Calculated properties

Compound	Space group	System	Functional	Remark	Result	observed
Sc3IrC4	Immm	-	DFT (PBEsol)	-	calculated density 6.841 g/cm^3; average nearest-neighbor distance ⟨dNN⟩ 1.874 angstrom; cell length a 3.408 angstrom; unit cell dimension b 4.416 angstrom; unit-cell parameter c 12.10 angstrom; avg. NN distance at the Ir site (4 neighbors) 2.137 angstrom	a = 3.396, b = 4.45, c = 12.245 Å (polycrystal, powder X-ray diffraction, on the paper's own axes)
K2LiInCl6	P4/mmm	-	PW91	doubtful: it includes the strain energy of another functional's geometry	formation enthalpy -1.59 eV/atom	-
Ba2TiSnO6	P4/mmm	+2.4% strain applied along the [001] axis	DFT (PBE)	-	volume 14.0 Å3/atom	-
Al3PAs2	I-4m2	+0.75% strain applied along the [100] axis	DFT (PBEsol)	-	strain-induced change in total energy 0.400 meV atom⁻¹; axial stress under uniaxial loading (tensile positive) 0.810 GPa	-
MnFeBr6	R3	-	DFT (PBEsol)	doubtful: it includes the strain energy of another functional's geometry	formation enthalpy -0.69 eV/atom	-
SrHgPBr	Pmm2	-	PBE+D3(BJ)	-	bulk modulus B 24 GPa	-
ZrSiGe2	P-4m2	-	DFT (r2SCAN)	-	wavenumber of the lowest-lying optical phonon at the Brillouin zone centre (negative if imaginary) 34.33 cm-1	-
K3FeF6	Fm-3m	-	PBE+rVV10L	-	net magnetic moment μ 0.50 Bohr magnetons per atom	-